Simulation summary

* Ti2Sn3S4Se6 in P3m1: HSE03 calculated direct gap E_g,dir 0.343 eV
* Na2LiRhH6 in P-3m1: r²SCAN cell volume per atom 11.5 Å³/atom
* rocksalt ScP in Fm-3m: MS2 cell volume per atom 18.8 Å³/atom [expt.: volume 18.74 Å³/atom (diffraction)]
* ordered WSi1.75Ge0.25 in Imm2: vdW-DF3-opt1 ΔH_f -0.28 eV/atom
* Li3MoO3F3 in R3, +2% biaxial strain in the (0001) plane: PBEsol+DMFT largest long-lived d-shell local moment in the paramagnetic state 0.046 μB, largest instantaneous d-shell magnetic moment 1.538 μB
* Nb4Se3S in P-6m2, at 10 GPa: HSE12s+SOC (remark: doubtful: the average over energy may be far from the value at the Fermi level itself, and can even change the other way) DOS within ~0.2 eV of E_F 0.407 states/eV per atom
* BaSrMg4Au2Ag2 in Amm2: r²SCAN DOS within ~0.4 eV of E_F 0.506 states/eV per atom, highest zone-center phonon frequency of the computed cell 263.6 cm-1, ΔH_mix relative to BaMg2AuAg (I4mm) and SrMg2AuAg (I4mm) 4.497 meV/atom
* InGa2N3 in Imm2, at 2.5 GPa: r²SCAN cell volume per atom 12.5 Å³/atom